Computed values

Mn$_5$S$_4$Se (R3m) by LAK -> net magnetization 2.50 μB per atom
AlFe$_6$Zr$_4$Sb (P$\bar{3}$m1), spins alternating (0001) planes by LAK -> net magnetization 0.00 μB per atom
Ni$_3$Pt$_2$Co$_3$ (P$\bar{4}$m2) by DFT-PBEsol -> net magnetization 1.00 μB per atom
Li4MnF7 (F-43m) by DFT-PBE -> net magnetization 0.33 μB per atom
Cr$_2$PAs (Pmn2$_1$), +2% uniaxial strain along [010] by DFT (LDA) -> net magnetization 0.41 μB per atom
MnCo3 (P4/mmm) by revPBE -> net magnetization 2.16 μB per atom [expt.: Co0.75Mn0.25 (alloy, Fm-3m): saturation moment per atom 0.5 μB (magnetisation)]
Ni$_9$Fe$_2$Mn (P4/mmm) by revPBE -> net magnetization 1.20 μB per atom
Cs3Mn2F9 (P63/mmc) by PBE+U -> net magnetization 0.57 μB per atom
CuFeSi$_2$ (Pmn2$_1$) by DFT (LDA) -> net magnetization 0.23 μB per atom
CoMn$_4$Li$_7$O$_{12}$ (C2), +2% biaxial strain in the (001) plane by DFT-PBEsol (remark: not the ground state) -> net magnetization 0.58 μB per atom
PtFeNi6 (Cmmm) by DFT (r2SCAN) -> net magnetization 0.99 μB per atom
VTiO$_4$ (I$\bar{4}$m2), +1.5% biaxial strain in the (001) plane by DFT-PBE -> net magnetization 0.16 μB per atom
W$_2$CoTa (F$\bar{4}$3m), +2% biaxial strain in the (001) plane by DFT-PBEsol (remark: not the ground state) -> net magnetization 0.39 μB per atom
CaMnGa3 (P4/mmm) by DFT-PBE -> net magnetization 0.19 μB per atom
MnNi (P4/mmm), -1.5% uniaxial strain along [001] by DFT (r2SCAN) -> net magnetization 0.00 μB per atom
MoFe2Al (Fm-3m) by DFT (r2SCAN) (remark: not the ground state; doubtful: the cell isn't fully relaxed) -> net magnetization 0.65 μB per atom